Within r2SCAN, InGaSc<sub>2</sub>N<sub>4</sub> (R3m, #160) is found to have a volume per atom of 14.0 Å^3/atom. Within AM05, rock-salt zinc monoxide (+0.5% [001] uniaxial strain) is found to have a volume per atom of 9.7 Å^3/atom. Experiment gives unstrained ZnO (P63mc) a volume of 11.90 Å³/atom (293 K, diffraction). AgCuHgGeSe4 (I-4) (+1% biaxial strain in the (100) plane) was studied in PBEsol, where its volume per atom equals 24.4 Å^3/atom. Mo<sub>3</sub>Sn (P4/mmm, #123) was studied in AM05, where its volume per atom equals 16.3 Å^3/atom. Within HSE06, BaNi<sub>2</sub>Ti<sub>2</sub>O<sub>7</sub> (I4/mmm, #139) (remark: not the ground state) is found to have a volume per atom of 11.1 Å^3/atom. NiGaGe (P4/nmm) was studied in HSE06, where its volume per atom equals 14.5 Å^3/atom. LaPt3B (P4mm) was studied in BEEF-vdW, where its volume per atom equals 17.3 Å^3/atom. Within PET-OMat-S (machine-learned potential), MgPt2Al (I4/mmm) is found to have a volume per atom of 15.1 Å^3/atom. SrCu<sub>2</sub>O<sub>2</sub> (I4<sub>1</sub>/amd, #141) (+1.5% equibiaxial strain in (001)) was studied in r2SCAN, where its volume per atom equals 14.9 Å^3/atom. Within r2SCAN+SOC, Y<sub>3</sub>Au<sub>2</sub>In (P4/mmm, #123) (+2% equibiaxial strain in (100)) is found to have a volume per atom of 24.6 Å^3/atom. Within HISS, NbVB<sub>8</sub> (C2/m, #12) (at a pressure of 12 GPa) is found to have a volume per atom of 8.0 Å^3/atom. Within r2SCAN, Mg<sub>4</sub>SeTe<sub>3</sub> (I-42m, #121) is found to have a volume per atom of 31.7 Å^3/atom. LaNi<sub>2</sub>In (R-3m, #166) was studied in SevenNet-l3i5 (machine-learned potential), where its volume per atom equals 20.1 Å^3/atom. SrPbFeBiO<sub>6</sub> (F-43m, #216) was studied in PBEsol+U (remark: not the ground state; doubtful), where its volume per atom equals 13.3 Å^3/atom. Within r2SCAN+D3(BJ), InAl3Sb4 (P3m1) is found to have a volume per atom of 30.4 Å^3/atom. Within r2SCAN+rVV10, MnCo<sub>3</sub>Ga<sub>2</sub> (P2/m, #10) is found to have a volume per atom of 11.6 Å^3/atom. PtCu2 (P-3m1) was studied in CHGNet 0.3.0 (machine-learned potential), where its volume per atom equals 13.5 Å^3/atom. Within HSEsol, WCu<sub>2</sub> (I4/mmm, #139) is found to have a volume per atom of 12.8 Å^3/atom. Within PET-MAD-S 1.6 (machine-learned potential), gold (Fm-3m, #225) (-1.5% [001] uniaxial strain) is found to have a volume per atom of 17.8 Å^3/atom. Measurements on unstrained Au (Fm-3m) find a volume of 16.88 Å³/atom (293 K, diffraction). NaLu2NbO6 (R3) was studied in HSE06, where its volume per atom equals 13.3 Å^3/atom. Sn<sub>2</sub>Si<sub>3</sub> (Cm, #8) was studied in r2SCAN, where its volume per atom equals 25.3 Å^3/atom. MgSc2Se (R-3m) was studied in HSE12s, where its volume per atom equals 23.0 Å^3/atom. Pt3Rh (Pm-3m) (at 4 GPa) was studied in PBEsol, where its volume per atom equals 14.5 Å^3/atom. MgRuGa (Cmcm, #63) was studied in r2SCAN-L, where its volume per atom equals 15.7 Å^3/atom. Within LDA, MoNiCu (I4mm, #107) is found to have a volume per atom of 12.0 Å^3/atom. Within r2SCAN, Sn<sub>2</sub>GeSi<sub>5</sub> (P-42m, #111) (+4.5% [110] uniaxial strain) is found to have a volume per atom of 24.4 Å^3/atom. In<sub>4</sub>GaP<sub>2</sub>Sb<sub>3</sub> (R3m, #160) (-1% equibiaxial strain in (0001)) was studied in LDA, where its volume per atom equals 28.5 Å^3/atom. YScIn<sub>2</sub>N<sub>4</sub> (I4/mmm, #139) (at a pressure of 4 GPa) was studied in PBEsol, where its volume per atom equals 12.5 Å^3/atom. Within PBEsol, Au2ZnGeS3Te (Cm) is found to have a volume per atom of 22.4 Å^3/atom. Within r2SCAN, rhodium monophosphide (Cmcm, #63) is found to have a volume per atom of 15.4 Å^3/atom. Within PBEsol, TaNbPt3 (Cmcm) is found to have a volume per atom of 15.7 Å^3/atom. Within LDA, Li<sub>2</sub>NaTaS<sub>4</sub> (P-42m, #111) is found to have a volume per atom of 29.3 Å^3/atom.